antiperovskite Y3InC by r²SCAN → lattice constant a 4.919 Å, density 5.492 g/cm³, mean distance to the nearest neighbour 2.663 Å, shortest distance from In to its first shell of neighbours 3.478 Å, longest distance from In to its first shell of neighbours 3.478 Å [measured: a = 4.902 Å (single crystal, single-crystal diffraction)]
SrCaRu2O6 (space group I-42m) by GGA-PBEsol → lattice constant a 5.422 Å, lattice constant c 7.860 Å, density 6.121 g/cm³, mean distance to the nearest neighbour 2.065 Å, shortest distance from O to its first shell of neighbours 1.965 Å, longest distance from O to its first shell of neighbours 1.973 Å
RbTe2Se6 (space group R-3m), P = 2 GPa by r²SCAN → lattice constant a 9.272 Å, lattice constant c 23.77 Å, density 4.586 g/cm³, mean distance to the nearest neighbour 2.692 Å, shortest distance from Te to its first shell of neighbours 2.664 Å, longest distance from Te to its first shell of neighbours 2.949 Å
InGa3Se3S (space group P3m1), biaxially strained by +0.75% in the (0001) plane by PBE+D3(BJ) → lattice constant a 3.821 Å, lattice constant c 15.87 Å, density 4.907 g/cm³, mean distance to the nearest neighbour 2.501 Å, shortest distance from Ga to its first shell of neighbours 2.418 Å, longest distance from Ga to its first shell of neighbours 2.612 Å